formula	symmetry	system	method	remark	result	experiment
brownmillerite Sr₂In₂O₅	No. 46	uniaxially strained by -0.5% along [010]	HSE06	-	length of lattice vector a 15.89 Å; lattice parameter b 6.042 Å; cell length c 5.852 Å; theoretical density 5.733 g/cm³; mean nearest-neighbour distance 2.161 Å; min. In–1NN distance 2.023 Å	Sr2In2O5 (Ima2): a = 15.84, b = 6.049, c = 5.81 Å (diffraction, on the paper's own axes)
C₅RuSe₅	No. 15	P = 2 GPa	r2SCAN+rVV10	-	length of lattice vector a 12.69 Å; lattice parameter b 7.466 Å; cell length c 11.34 Å; theoretical density 3.830 g/cm³; mean nearest-neighbour distance 1.702 Å; min. Se–1NN distance 1.673 Å	-
NbGeO₄	No. 65	(001) plane strained biaxially by +1%	r2SCAN	-	length of lattice vector a 6.612 Å; lattice parameter b 6.722 Å; cell length c 2.886 Å; theoretical density 5.944 g/cm³; mean nearest-neighbour distance 1.926 Å; min. Nb–1NN distance 2.038 Å	-
ZrTa₂SnSe₈ (zirconium tantalum tin selenide)	No. 10	uniaxially strained by -1% along [010]	r2SCAN+rVV10	-	length of lattice vector a 8.933 Å; lattice parameter b 3.622 Å; cell length c 9.125 Å; theoretical density 6.784 g/cm³; mean nearest-neighbour distance 2.607 Å; min. Zr–1NN distance 2.670 Å	-
D019 Fe₃Ge	No. 194	-	r2SCAN	-	length of lattice vector a 5.175 Å; cell length c 4.230 Å; theoretical density 8.130 g/cm³; mean nearest-neighbour distance 2.519 Å	a = 5.169, c = 4.222 Å (diffraction)
HfSnSe₂Te₂	No. 156	P = 1.5 GPa	r2SCAN+D3(BJ)	-	length of lattice vector a 3.873 Å; cell length c 25.28 Å; theoretical density 7.185 g/cm³; mean nearest-neighbour distance 2.775 Å; min. Hf–1NN distance 2.683 Å; longest center-to-vertex distance in the Hf coordination polyhedron 2.855 Å	-
Ge4SiC5	Cm	+1.5% uniaxial strain along [010]	r2SCAN	-	length of lattice vector a 16.96 Å; lattice parameter b 3.194 Å; cell length c 4.574 Å; theoretical density 5.268 g/cm³; mean nearest-neighbour distance 1.847 Å; min. Ge–1NN distance 1.976 Å	-
Y₃NiZn₂Al₃ intermetallic	No. 189	-	r2SCAN	-	length of lattice vector a 6.989 Å; cell length c 4.145 Å; theoretical density 5.087 g/cm³; mean nearest-neighbour distance 2.717 Å	-
Mg12Ag2AlGa	Cmmm	-	PBEsol	-	length of lattice vector a 6.422 Å; lattice parameter b 15.92 Å; cell length c 6.406 Å; theoretical density 3.064 g/cm³; mean nearest-neighbour distance 2.938 Å; min. Al–1NN distance 2.893 Å	-
Ru₂CuAl₆ intermetallic	No. 15	-	r2SCAN	-	length of lattice vector a 7.152 Å; lattice parameter b 12.36 Å; cell length c 7.102 Å; theoretical density 4.802 g/cm³; mean nearest-neighbour distance 2.508 Å; conventional-cell β 109.5 degrees	-
Ca2FeBiO6	C2/m	-	r2SCAN	not the ground state	length of lattice vector a 9.651 Å; lattice parameter b 5.626 Å; cell length c 5.623 Å; theoretical density 5.833 g/cm³; mean nearest-neighbour distance 2.081 Å; conventional-cell β 124.7 degrees	-
MgWN2	P63/mmc	-1% biaxial strain in the (0001) plane	HSE06	-	length of lattice vector a 2.871 Å; cell length c 10.58 Å; theoretical density 10.39 g/cm³; mean nearest-neighbour distance 2.112 Å; min. Mg–1NN distance 2.136 Å; longest center-to-vertex distance in the Mg coordination polyhedron 2.136 Å	unstrained MgWN2 (P63/mmc): a = 2.911, c = 10.586 Å (laboratory powder XRD)
Sc₂PdSb₃ (scandium palladium antimonide)	No. 115	(001) plane strained biaxially by +0.75%	r2SCAN	-	length of lattice vector a 3.954 Å; cell length c 8.814 Å; theoretical density 6.768 g/cm³; mean nearest-neighbour distance 2.930 Å; min. Sb–1NN distance 2.796 Å; longest center-to-vertex distance in the Sb coordination polyhedron 3.476 Å	-
Li₂BaSiSTeSe₂	No. 8	-	HSE06	-	length of lattice vector a 8.626 Å; lattice parameter b 9.672 Å; cell length c 6.429 Å; theoretical density 3.966 g/cm³; mean nearest-neighbour distance 2.430 Å; conventional-cell β 129.1 degrees	-
Mn₅Al₆ intermetallic	No. 71	-	r2SCAN	-	length of lattice vector a 4.122 Å; lattice parameter b 6.221 Å; cell length c 12.16 Å; theoretical density 4.650 g/cm³; mean nearest-neighbour distance 2.557 Å	-
pyrite-type MgSe2	Pa-3	-	r2SCAN+D3(BJ)	-	length of lattice vector a 6.419 Å; theoretical density 4.578 g/cm³; mean nearest-neighbour distance 2.482 Å; minimum distance from Mg to any other atom 2.704 Å	-